[PBEsol] LaGeNbO6 [P-31c, no. 163]: static dielectric constant κ = 29.8
[r²SCAN] UO3 [P2_12_12_1, no. 19], +1.8% [100]/[010] shear strain: static dielectric constant κ = 24.2
[r²SCAN] LuSF [R-3m], +2.25% shear strain between [0001] and [11-20]: static dielectric constant κ = 13.6
[PBEsol] NaBaZnSb [F-43m, no. 216] (remark: doubtful): static dielectric constant κ = 39.9
[PBEsol] Ti2N2S [Cmc2_1, no. 36], uniaxially strained by +2% along [001], zero transverse strain: static dielectric constant κ = 14.9
[r²SCAN] ordered Hg0.25Zn0.75S [P3m1, no. 156], +2% equibiaxial strain in (0001), other strain components zero (remark: doubtful): static dielectric constant κ = 11.5
[PBEsol] Li2HfF6 [P-31m]: static dielectric constant κ = 9.3
[PBEsol] Hf2ZrTiO8 [I-42m, no. 121]: static dielectric constant κ = 56.5
[PBEsol] AlSc2InN4 [P2/m, no. 10]: static dielectric constant κ = 50.7
[PBEsol] MgZnTe2O8 [P2, no. 3]: static dielectric constant κ = 12.2
[PBEsol] TiSiO4 [Cmmm, no. 65] (remark: doubtful): static dielectric constant κ = 103.4 [experimental value: Ti0.5Si0.5O2 (alloy): static permittivity 23 (sol-gel film calcined at 600 C, 0.5 kHz to 13 MHz, approximate)]
[PBEsol] CsPtO6I [P312, no. 149]: static dielectric constant κ = 7.4
[PBEsol] rock salt RbF, under uniaxial strain of +2% in the [001] direction: static dielectric constant κ = 7.2 [experimental value: unstrained RbF (Fm-3m): static permittivity 5.99 (4.2 K)]
[r²SCAN] SiO2 [Ia-3d, no. 230]: static dielectric constant κ = 3.4 [experimental value: SiO2 (amorphous, fused quartz): static permittivity 3.9 (at 1 MHz)]
[PBEsol] Cu2InAlO4 [P2/m], at 4.5 GPa (remark: doubtful): static dielectric constant κ = 9.3
[PBEsol] ZnSiO3 [R3c, no. 161]: static dielectric constant κ = 24.1